Simulation summary

Formula, Space group, System, Functional, Remark, Calculated band gap [eV], observed
HgZn4SeTe4, R3m, -, HSE06, -, 0.81, -
tungsten monophosphide, P63/mmc, started as wurtzite, LDA, -, 0.00, "WP (Pnma): band gap 0 eV (a metal, no gap)"
Tl2HgTe2, P21/m, -, LDA, -, 0.00, -
V3WSi2, Fmm2, -, r2SCAN, -, 0.00, -
KCuH2, C2/m, -, RS-DDH, -, 2.91, -
Ba6STeSe4, C2/m, -, AM05, -, 1.89, -
Al3PSb2, I-4m2, -0.5% biaxial strain in the (110) plane, HSE06, -, 1.46, -
OsGaIn, I4mm, -, HSE03, -, 0.00, -
Ru2AlSi, Fm-3m, +0.5% uniaxial strain along [110], HSE06, -, 0.00, -
HfSnS4, P2/m, -, r²SCAN+D3(BJ)-ATM, -, 0.37, -
Ag2PdPt5, Amm2, -, r2SCAN, -, 0.00, -
LaScO3, R-3, -, HISS, -, 6.32, LaScO3 (Pnma): band gap 6.0 eV (onset of optical conductivity)
cubic SrTiO3, Pm-3m, +3.38% shear strain between [110] and [001], PBEsol, -, 1.76, unstrained SrTiO3 (Pm-3m): band gap 3.2 eV (298 K)
FrYSe2, R-3m, +1.6% uniaxial strain along [11-20], PBEsol, -, 1.64, -
Sc3InY2N6, P3m1, -, r²SCAN+SOC, -, 0.80, -
MgZrGa2, P4/mmm, -, HSE06, -, 0.00, -
AcZn2PAs4, I-42m, -, HSE06, "doubtful: the k-points may have missed a band edge, or a crossing of bands", 0.15, -
LaNiGa, P-6m2, -, HSEsol, -, 0.00, -
AgZn3, I4/mmm, on the lattice of PdZn3, HSE06, -, 0.00, "unstrained Ag0.25Zn0.75 (alloy, P63/mmc): band gap 0 eV (a metal, no gap)"
chalcopyrite silver aluminum disulfide, -, at 0.5 GPa, r²SCANh, -, 3.20, "AgAlS2 (I-42d) at ambient pressure: band gap 3.13 eV (single crystal, room-temperature gap)"
CdSn4S2Se3, R3m, -, LDA, -, 0.37, -
Sr2RhAg, P4/mmm, -, PBEsol, -, 0.00, -
PbSi5C6, P-4m2, -, r2SCAN, -, 1.08, -
boron monoselenide, P63/mmc, -, LDA, -, 0.00, -